- NaSn3 [Pm-3m, cubic], under uniaxial strain of +2.4% in the [001] direction: GGA-PBE theoretical energy band gap 0.0 eV
- ZrTi2S6, sheet: GGA-PBEsol theoretical energy band gap 0.2 eV
- In2GeHfO7 [Cm, monoclinic]: r²SCAN theoretical energy band gap 2.9 eV
- SrZrN2 [R-3m]: rev-vdW-DF2 theoretical energy band gap 0.2 eV
- SnTi3Se8 [P-4], on the lattice of SnGe3Se8: DFT-LDA (remark: doubtful: it relaxed to a cell whose proportions differ from the given one's by over 8%) theoretical energy band gap 0.6 eV
- Al3GaSb4 [P-43m, cubic], at 6 GPa: GGA-PBE theoretical energy band gap 0.6 eV
- Cd3B2Sn3C2 [P-6m2, hexagonal], biaxial ε∥ = +1.6%, (0001) plane: r²SCAN theoretical energy band gap 0.0 eV
- CoTiO2Br2, 2D form: GGA-PBEsol theoretical energy band gap 0.0 eV
- rutile GeO2 [P4_2/mnm, tetragonal]: HSE06@PBE theoretical energy band gap 3.3 eV; vs experiment: band gap = 4.68 eV (rutile, 10 K, optical absorption)
- Y2Ga3AlN6 [P3m1, trigonal]: GGA-PBEsol theoretical energy band gap 1.0 eV
- NaYAsBr [R3m, rhombohedral]: GW (G0W0 from PBE) theoretical energy band gap 2.9 eV
- ZrO2 [P42/nmc], -2% biaxial strain in the (001) plane: HSE06@PBE theoretical energy band gap 6.2 eV; vs experiment: unstrained ZrO2 (tetragonal, P42/nmc): band gap = 5.8 eV
- LaYAl2O6 [P4/mmm]: SCAN theoretical energy band gap 3.7 eV
- Al4P2AsSb [Pmm2, orthorhombic], at 3 GPa: GLLB-SC theoretical energy band gap 1.0 eV
- LiTaO3 [C2/c, monoclinic]: GGA-PBE theoretical energy band gap 4.3 eV; vs experiment: LiTaO3 (R3c): band gap = 4.7 eV
- t-Te: r²SCAN theoretical energy band gap 0.3 eV; vs experiment: band gap = 0.33 eV (298 K)
- zinc-blende SnC: HSE06@PBE theoretical energy band gap 1.5 eV
- AuAg9In2 [Cmmm], +0.8% uniaxial strain along [100]: GGA-PBEsol theoretical energy band gap 0.0 eV
- Mg4SnGeSi2O12 [P1, triclinic], biaxial ε∥ = +2%, (100) plane: HSE theoretical energy band gap 4.5 eV
- orthorhombic SiS2, at 2 GPa: r²SCAN theoretical energy band gap 2.7 eV
- GeSiO4 [C222_1, orthorhombic], +2% uniaxial deformation along [001], cell otherwise fixed: HSE06@PBE theoretical energy band gap 6.1 eV
- Al2AsSb [P3m1, trigonal]: PBEsol0 theoretical energy band gap 1.8 eV
- monoclinic Ba2BiTaO6, biaxial ε∥ = -0.5%, (001) plane: GGA-PBEsol theoretical energy band gap 2.4 eV; vs experiment: Ba2BiTaO6 (R-3): band gap = 3.2 eV (film, 40 nm, optical absorption)
- cubic perovskite KMnF3 [Pm-3m], +1% biaxial strain in the (001) plane: GGA-PBEsol theoretical energy band gap 2.1 eV
- HfZrGeSiO8 [I-4, tetragonal]: HSE06@PBE theoretical energy band gap 6.2 eV
- KLiZrN2 [P-4m2, tetragonal]: r²SCAN theoretical energy band gap 2.3 eV
- ZnSiN2 [R3m, rhombohedral], biaxial ε∥ = -1%, (0001) plane: optB88-vdW theoretical energy band gap 0.8 eV
- LiGaSe2 [R3m, rhombohedral]: HSE theoretical energy band gap 0.9 eV; vs experiment: LiGaSe2 (Pna21): band gap = 3.66 eV (at 80 K, from the optical absorption edge, on a single crystal)
- PbTiS3 [Pm-3m], at 1.5 GPa: GGA-PBEsol theoretical energy band gap 0.0 eV
- HfZrSeS3O2, 2D form, +1% equibiaxial in-plane strain: GGA-PBEsol theoretical energy band gap 1.0 eV
- Bi2S3, 2D form, uniaxial Δa/a0 = +3%, with a the shortest lattice vector: DFT-LDA theoretical energy band gap 0.8 eV
- CdZn2S2Se [I-4m2, tetragonal], under uniaxial strain of +2% in the [100] direction: HSE theoretical energy band gap 2.4 eV